Formula; Symmetry; Theory; Volume by a learned potential, on a structure that it relaxed and DFT didn't [Å³ per atom]; Formation energy by a learned potential, on a structure that it relaxed and DFT didn't [eV per atom]; Energy above rivals by a learned potential, on a structure that it relaxed and DFT didn't [meV per atom]; measured
K3CoF6; P2/m; a learned potential, on a structure that the potential relaxed and DFT didn't; 16.09; -2.679; 49; -
BiLiRh2; Fm-3m, cubic; a learned potential, on a structure that the potential relaxed and DFT didn't; 15.17; -0.287; -2; -
BrIS3; P-1, triclinic; a learned potential, on a structure that the potential relaxed and DFT didn't; 29.48; -0.002; 20; -
Sc7Tl3; I4/mmm; a learned potential, on a structure that the potential relaxed and DFT didn't; 23.44; -0.289; 51; -
I2Mg5N2Te; I4/mmm, tetragonal; a learned potential, on a structure that the potential relaxed and DFT didn't; 21.15; -0.958; 88; -
AsKLi6S2; P3m1, trigonal; a learned potential, on a structure that the potential relaxed and DFT didn't; 17.36; -1.139; 93; -
Bi3CrO6; Pc; a learned potential, on a structure that the potential relaxed and DFT didn't; 15.05; -1.414; 53; -
CuAlF6; P42nm; a learned potential, on a structure that the potential relaxed and DFT didn't; 10.48; -2.589; 58; -
Li3O2Rb; C2/m, monoclinic; a learned potential, on a structure that the potential relaxed and DFT didn't; 11.72; -1.795; 52; -
BaMnGe; Imm2; a learned potential, on a structure that the potential relaxed and DFT didn't; 29.85; -0.318; 136; BaMnGe (P4/nmm): volume 26.93 Å³/atom (diffraction)
Bi29Mg45Pm3Sn3; R3, rhombohedral; a learned potential, on a structure that the potential relaxed and DFT didn't; 31.11; -0.301; 68; -
Be2C2Si; Pnma, orthorhombic; a learned potential, on a structure that the potential relaxed and DFT didn't; 8.26; -0.222; 132; -
Ag3La3Mo20S46; P1; a learned potential, on a structure that the potential relaxed and DFT didn't; 18.54; -1.014; 46; -
Fe4S3Sb; P4mm, tetragonal; a learned potential, on a structure that the potential relaxed and DFT didn't; 17.99; -0.250; 142; -
Co2Na2O5Zn; C2/m, monoclinic; a learned potential, on a structure that the potential relaxed and DFT didn't; 9.32; -1.612; 36; -
Ho5Ni3B; Pnma; a learned potential, on a structure that the potential relaxed and DFT didn't; 19.77; -0.308; 109; -